Computed values

Formula, Space group, Case, Functional, Volume [Å³/atom], experiment
MoCo, P4/mmm, +1% isotropic strain within the (001) plane, DFT-HSE06, 12.6, -
Y2Ga2Se, R-3m, -, r²SCAN+SOC, 22.3, -
B2 CoGa, Pm-3m, at 9 GPa, DFT-HSE06, 11.0, CoGa (Pm-3m) at ambient pressure: volume 11.98 Å³/atom (diffraction)
Zr2Ir3Cd2, R-3m, -, mBEEF, 18.5, -
Sn2PbSiO8, Cmmm, -, PET-OMAD-S (machine-learned potential), 11.4, -
NaAlSe2, C2, +1.2% axial strain in the [010] direction, DFT-r2SCAN, 37.2, unstrained NaAlSe2 (C2/c): volume 24.88 Å³/atom (diffraction)
CaNiSn2Ge, I4mm, -, MACE-MPA-0 (machine-learned potential), 22.5, -
LaRhAl5, P4/mmm, -, DFT (LDA), 18.6, -
Sr2BiI, R-3m, -, DFT-PBEsol, 39.4, -
MgScPdNi, F-43m, -, DFT-PBEsol, 15.5, -
cubic Mg2Si, -, -, HSE12s, 21.1, volume 21.34 Å³/atom (diffraction)
wurtzite GaAs, P63mc, -, TPSSh, 22.9, GaAs (F-43m): volume 22.59 Å³/atom (diffraction)
AgHg2InS4, I-42m, +3% uniaxial strain along [001], DFT-r2SCAN, 25.4, -
RuPd5, P-62m, +3% uniaxial strain along [11-20], DFT-r2SCAN, 14.8, -
ordered ZnS0.75Te0.25, R3m, -4.5% axial strain in the [0001] direction, DFT-r2SCAN, 21.2, -
LuLiO2, P63/mmc, -, DFT-PBEsol, 14.0, -